First-principles data

r²SCAN gives Ti$_{3}$WC$_{4}$ (space group R-3m, rhombohedral) a bulk elastic modulus of 297 GPa.

r2SCAN+rVV10 predicts that AgRh$_{2}$Te$_{4}$ (space group C2/m, monoclinic) has a crystal density of 8.12 g/cm3, a formation energy with respect to competing phases of 75 meV per atom, an atomization energy per atom of 3.88 eV/atom and an electronic density of states at the Fermi level N(E$_{F}$) of 0.38 per eV per atom.

r²SCAN gives Ni$_{12}$Cu$_{4}$Zn$_{6}$PbBi$_{2}$ (space group P4/mmm, tetragonal) a crystal density of 9.57 g/cm3, a formation energy with respect to competing phases of 46 meV per atom, an atomization energy per atom of 3.58 eV/atom and an electronic density of states at the Fermi level N(E$_{F}$) of 0.54 per eV per atom.

r²SCAN predicts that PbSiC$_{2}$ (space group Pna2$_{1}$, orthorhombic) has a static dielectric constant for point-charge screening of 15.8.

HSE06 gives ScTa$_{5}$O$_{14}$ (space group C2, monoclinic) a theoretical minimum direct band gap of 4.45 eV.

r2SCAN+U predicts that CaAgMo$_{2}$O$_{8}$ (space group P2$_{1}$, monoclinic) has a shear modulus G of 21 GPa and an E of 58 GPa.

HSE06 predicts that Nd$_{6}$CO$_{7}$ (space group P312, trigonal) (remark: 4f levels left out) has a theoretical band gap of 1.15 eV.

PBEsol predicts that NaSc27Sb6N24 (space group P31m) has an area-averaged γ of the equilibrium crystal shape (ECS) of 0.64 J m⁻², a relative area of the most exposed facet family in the Wulff construction of 78 %, a particle flatness (Wulff model) of 6.76, an equilibrium crystal shape (ECS) elongation of 1, a sphericity Ψ of the equilibrium particle shape of 0.54 and a formation energy ΔE$_{f}$ for a 5 nm crystallite of -1.691 eV/atom.

r2SCAN+U gives LaBiMg$_{17}$O$_{20}$ (space group P2$_{1}$/m, monoclinic) a formation energy from the elements of -2.95 eV/atom.

r²SCAN predicts that Sr$_{2}$As$_{7}$I (space group P2$_{1}$/m, monoclinic) has a magnetic moment per atom of 0.00 Bohr magnetons per atom.

r²SCAN gives Mn$_{2}$Al$_{2}$Ge (space group P4/nmm, tetragonal) a crystal density of 5.33 g/cm3, a formation energy with respect to competing phases of 16 meV per atom, an atomization energy per atom of 3.75 eV/atom and an electronic density of states at the Fermi level N(E$_{F}$) of 0.39 per eV per atom.

HSE06 predicts that YBi(BO$_{3}$)$_{2}$ (space group Pmn2$_{1}$, orthorhombic) has a theoretical minimum direct band gap of 4.89 eV and a theoretical band-gap energy (incl. SOC) of 3.88 eV.

a fit to the RPA's screening (on r2SCAN's bands) gives GaSn3I5Cl4 (space group P-3) an inverse screening length of 1.13 Å⁻¹.

r²SCAN predicts that ScGe3 (space group Cmcm) has a shear modulus G of 62 GPa and an E of 150 GPa.

r²SCAN gives TaNb4Pb (space group Pmmn) a crystal density of 10.12 g/cm3, an atomization energy per atom of 5.93 eV/atom and an electronic density of states at the Fermi level N(E$_{F}$) of 1.036 per eV per atom.

r²SCAN predicts that Hf$_{3}$N$_{4}$H$_{2}$ (space group R-3m, rhombohedral) has a crystal density of 10.33 g/cm3, a formation energy with respect to competing phases of 73 meV per atom, an atomization energy per atom of 6.16 eV/atom and an electronic density of states at the Fermi level N(E$_{F}$) of 0.22 per eV per atom.

the study of doping limits (r2SCAN+rVV10, against HSE06's band edges) predicts that InAs has a CBM energy minus n-type Fermi-level pinning energy of -1.23 eV and an E$_{F}$ − E$_{V}$ at the p-type doping limit of -0.78 eV.

PBEsol gives Lu$_{2}$Sc$_{3}$O$_{7}$ (space group C2/m, monoclinic) a bulk elastic modulus of 189 GPa.

r²SCAN predicts that CaCdHfS$_{4}$ (space group P4$_{1}$22, tetragonal) has a theoretical band gap of 1.53 eV.

HSE06 gives LiAuO$_{2}$ (space group P4$_{2}$/mmc, tetragonal) a theoretical minimum direct band gap of 3.41 eV and a theoretical band-gap energy (incl. SOC) of 2.86 eV.

r2SCAN+rVV10 gives Pb$_{2}$PtSn$_{3}$O$_{12}$ (space group P2/c, monoclinic) a theoretical band gap of 0.35 eV.

r²SCAN predicts that ThCo$_{3}$ (space group Cmcm, orthorhombic) (without spin polarization) has a volume of 15.1 A^3/atom.

r2SCANh gives ZnHf(BO$_{3}$)$_{2}$ (space group R-3, rhombohedral) a formation energy from the elements of -2.78 eV/atom.

G0W0 with spin-orbit coupling predicts that MgAs$_{2}$ (space group I4$_{1}$22, tetragonal) has a theoretical band gap of 1.70 eV.

HSE06+D3 gives MoTe$_{2}$ (space group R3m, rhombohedral) a volume of 23.1 A^3/atom. Measurements on MoTe2 (P63/mmc) find a volume of 24.96 Å³/atom (diffraction).

r²SCAN gives PdHf$_{8}$Ge$_{4}$Te$_{8}$ (space group R-3m, rhombohedral) a crystal density of 9.04 g/cm3, a formation energy with respect to competing phases of 66 meV per atom, an atomization energy per atom of 5.05 eV/atom and an electronic density of states at the Fermi level N(E$_{F}$) of 0.32 per eV per atom.

r²SCAN predicts that the (0001) WAl$_{12}$ surface (space group P3, trigonal) (slab: large) has an energy of fluorine adsorption with the regularized-restored SCAN (r²SCAN) functional of -1.73 eV.

HSE06 gives Ag3BiAl4O12 (space group Im-3) a theoretical minimum direct band gap of 2.44 eV.

r²SCAN predicts that the (0001) Sc$_{2}$Re$_{3}$Si surface (space group P6$_{3}$/mmc, hexagonal) has a work function Φ of 3.42 eV.

r²SCAN predicts that NaBiTi$_{2}$O$_{6}$ (space group Pmc2$_{1}$, orthorhombic) (elements: metals) has a ΔE for the lowest-energy site swap of two unlike atoms of 0.40 eV.

HSE06 predicts that Sr$_{2}$Al$_{2}$C$_{2}$O (space group R-3m, rhombohedral) has a theoretical band gap of 1.43 eV.

r²SCAN gives Mo$_{6}$Co$_{5}$Si$_{2}$ (space group C2/m, monoclinic) a theoretical band gap of 0.00 eV.